Computed values

anisotropic Eliashberg theory in PBEsol gives anti-NiAs-type NbN a critical temperature within the anisotropic Migdal–Eliashberg formalism of 0.0 K. Measurements on NbN (phase not stated) find a superconducting temperature of 15.6 K (highest of three listed values, varies with purity).

anisotropic Eliashberg theory in PBEsol predicts that α-ThSi2-type LaSi2 (I41/amd) has a critical temperature within the anisotropic Migdal–Eliashberg formalism of 2.2 K. Experimentally, it has a superconducting temperature of 2.3 K (tetragonal).

anisotropic Eliashberg theory in PBEsol predicts that Ti6PtGe (Pm-3) has a critical temperature within the anisotropic Migdal–Eliashberg formalism of 3.1 K.

anisotropic Eliashberg theory in PBEsol predicts that LiRhGa2 (Fm-3m) has a critical temperature within the anisotropic Migdal–Eliashberg formalism of 3.7 K. Experiment gives LiRhGa2 (Fm-3m) a superconducting temperature of 2.4 K (by heat capacity and magnetic susceptibility, on a polycrystal).

anisotropic Eliashberg theory in PBEsol predicts that NaTl3 (Pm-3m) has a critical temperature within the anisotropic Migdal–Eliashberg formalism of 4.7 K.

anisotropic Eliashberg theory in PBEsol predicts that SrPtGeSb2 (I4mm) has a critical temperature within the anisotropic Migdal–Eliashberg formalism of 1.7 K.

anisotropic Eliashberg theory in PBEsol predicts that Ti3As2Te2 (R-3m) has a critical temperature within the anisotropic Migdal–Eliashberg formalism of 0.6 K.

anisotropic Eliashberg theory in PBEsol predicts that full-Heusler Ru2TiAl has a critical temperature within the anisotropic Migdal–Eliashberg formalism of 1.8 K.